DFT results

Bi3SbS4Br4 (P1), -1.2% biaxial strain in the (100) plane / r²SCAN+D3(BJ) (remark: without LO-TO splitting) / highest Γ-point phonon frequency: 321 cm^-1
Sn6STe5 (No. 164), at 4 GPa / SG4 (remark: without LO-TO splitting) / highest Γ-point phonon frequency: 202 cm^-1
Ru2HfAs2 (No. 139), on the lattice of HfRu2P2 / PET-MAD-S 1.6 (machine-learned potential) (remark: without LO-TO splitting) / highest Γ-point phonon frequency: 448 cm^-1
Sn2Si7C (No. 160), -0.75% biaxial strain in the (0001) plane / r2SCAN (remark: without LO-TO splitting) / highest Γ-point phonon frequency: 723 cm^-1
tetragonal scheelite BiVO4 (I41/a), -1% uniaxial strain along [001] / r²SCAN+D3(BJ) (remark: without LO-TO splitting) / highest Γ-point phonon frequency: 829 cm^-1 [lab value: unstrained BiVO4 (monoclinic fergusonite-type (scheelite-derived), C2/c): highest zone-centre phonon = 830 cm⁻¹ (single crystal, 300 K, Raman spectroscopy)]
Zn2Cd3Se2Te3 (No. 44), +2% biaxial strain in the (010) plane, other dimensions held / PET-OMat-S (machine-learned potential) (remark: without LO-TO splitting) / highest Γ-point phonon frequency: 181 cm^-1
AlCaSr (No. 129), on the lattice of SrCaZn / PET-MAD-S 1.6 (machine-learned potential) (remark: without LO-TO splitting) / highest Γ-point phonon frequency: 218 cm^-1
Al2AsSb (Pmn21) / PBEsol (remark: without LO-TO splitting) / highest Γ-point phonon frequency: 359 cm^-1
MnPbO3 (R-3) / PBEsol (remark: without LO-TO splitting) / highest Γ-point phonon frequency: 664 cm^-1
OsV2 (No. 164), on the lattice of Nb2Os / SevenNet-l3i5 (machine-learned potential) (remark: without LO-TO splitting) / highest Γ-point phonon frequency: 152 cm^-1
CuAu-type InCuSe2 / r2SCAN (remark: without LO-TO splitting) / highest Γ-point phonon frequency: 208 cm^-1 [lab value: InCuSe2 (I-42d): highest zone-centre phonon = 212 cm⁻¹ (unpolarised far-infrared reflectivity)]
Zn2GeSiN4 (No. 82) / r2SCAN (remark: without LO-TO splitting) / highest Γ-point phonon frequency: 835 cm^-1
Al2GeO5 (No. 63) / PBEsol (remark: without LO-TO splitting) / highest Γ-point phonon frequency: 890 cm^-1
InCu4Lu (No. 216), +3.6% biaxial strain in the (001) plane, other dimensions held / r2SCAN (remark: without LO-TO splitting) / highest Γ-point phonon frequency: 239 cm^-1
Cd3MgSe2Te2 (No. 35) / PET-OMAD-S (machine-learned potential) (remark: without LO-TO splitting) / highest Γ-point phonon frequency: 267 cm^-1
GaZn2AlSr (No. 44) / PBEsol (remark: without LO-TO splitting) / highest Γ-point phonon frequency: 254 cm^-1
AuKSe (No. 63) / PBEsol (remark: without LO-TO splitting) / highest Γ-point phonon frequency: 236 cm^-1
Ta3Nb3As3Sb2P (C2), at 2 GPa / PET-MAD-S 1.6 (machine-learned potential) (remark: without LO-TO splitting) / highest Γ-point phonon frequency: 351 cm^-1
MnCoCaGe2 (No. 119), +0.5% biaxial strain in the (001) plane / PBEsol (remark: without LO-TO splitting) / highest Γ-point phonon frequency: 301 cm^-1
AlAu6Ta (No. 123), on the lattice of TaPt6Al / PET-OMat-S (machine-learned potential) (remark: without LO-TO splitting) / highest Γ-point phonon frequency: 248 cm^-1
Cu3LaGe (No. 8) / PBEsol (remark: without LO-TO splitting) / highest Γ-point phonon frequency: 230 cm^-1
Ga2InAlP3As (No. 8) / PBEsol (remark: without LO-TO splitting) / highest Γ-point phonon frequency: 435 cm^-1
Sc2SbBi (No. 194), at 1.5 GPa / r2SCAN (remark: without LO-TO splitting) / highest Γ-point phonon frequency: 259 cm^-1
NbRu2Mo3 (Amm2) / PET-OMAD-S (machine-learned potential) (remark: without LO-TO splitting) / highest Γ-point phonon frequency: 241 cm^-1
CdLiAs (No. 166) / rev-vdW-DF2 (remark: without LO-TO splitting) / highest Γ-point phonon frequency: 331 cm^-1
ZrNi2Cu (I4/mmm) / PBEsol (remark: without LO-TO splitting) / highest Γ-point phonon frequency: 241 cm^-1
Ga5PN3Sb (No. 160) / r2SCAN (remark: without LO-TO splitting) / highest Γ-point phonon frequency: 704 cm^-1
Ba6MgZnS8 (R32) / PBEsol (remark: without LO-TO splitting) / highest Γ-point phonon frequency: 439 cm^-1
SnAlCuSe4 (No. 82), +2% biaxial strain in the (001) plane, other dimensions held / r2SCAN (remark: without LO-TO splitting) / highest Γ-point phonon frequency: 335 cm^-1
Pb2CGe (No. 115) / PET-OMat-S (machine-learned potential) (remark: without LO-TO splitting) / highest Γ-point phonon frequency: 419 cm^-1
ZnPbSrO2ICl (No. 8) / r2SCAN (remark: without LO-TO splitting) / highest Γ-point phonon frequency: 641 cm^-1
Sc2GaN3 (P3m1), on the lattice of In2GaN3 / PET-OMAD-S (machine-learned potential) (remark: without LO-TO splitting) / highest Γ-point phonon frequency: 612 cm^-1